DFT results

O3 Pb1 Sn1 in C2/c, #15, neutral Pb antisite on the Sn site (site 1 of 2), supercell size: 40 atoms by PBEsol0 => computed largest gap near E_F 3.128 eV, computed E_gap (HOMO-LUMO) 3.128 eV; vs experimental value: undoped O3 Pb1 Sn1 (Fd-3m): band gap = 2.8 eV (powder, UV-vis diffuse reflectance)
La6CSb2, (111) film, about 12 Å thick (on the ordered crystal's own axes) by HSE12s => D(E) averaged from about 0.2 eV below to about 0.2 eV above E_F 0.961 states/eV per atom
Al3 Fe2 Ru1(1 1 0) slab in P4/mmm, #123, slab thickness = 4.1 Å by HISS (remark: doubtful: it includes the strain energy of another functional's geometry) => surface energy γ 1.67 J/m^2
Li3SbNi2O6 in C2/m, (010) surface, 13.4 Å film by LDA+U => largest local magnetic moment (spin contribution) 1.691 μB
Cu1 La8 Sn2(0 1 0) slab in P-1, #2, slab thickness = 19.3 Å by r2SCAN meta-GGA => WF 3.04 eV
Al2 Pt3 Sc1(10-10) slab in P6₃/mmc, #194, slab thickness = 3.7 Å by HSE12s => WF 4.46 eV
Ag1 Au1 Sn1 in F-43m, #216, neutral Ag vacancy, supercell size: 24 atoms by HSE06 hybrid DFT => D(E) averaged from about 0.4 eV below to about 0.4 eV above E_F 0.349 states/eV per atom
Ir1 Nb8(0 1 0) slab in Fmmm, #69, slab thickness = 9.7 Å by vdW-DF3-opt1 (remark: doubtful: it includes the strain energy of another functional's geometry) => surface energy γ 3.02 J/m^2
B2NP in P-4m2, (100) surface, 7.2 Å film by r2SCAN meta-GGA => conduction band minimum below the vacuum level 4.68 eV
As1 Cr1 Te1 in Pca2₁, #29 by SCAN+rVV10 (remark: doubtful) => average electron effective mass 1.46 mₑ
Pd1 Pt1 Se2 Te2 in P2₁/c, #14, Cl atom occupying a Te lattice site, substituted fraction x = 1/8 by r2SCAN meta-GGA => computed E_gap (HOMO-LUMO) 0.000 eV
O5 Sr1 V2 in P2₁/m, #11, neutral O vacancy (next to 3 V), supercell size: 32 atoms by r2SCAN+D3(BJ)-ATM => total spin moment m_s of the cell 0.000 μB, largest local magnetic moment (spin contribution) 0.786 μB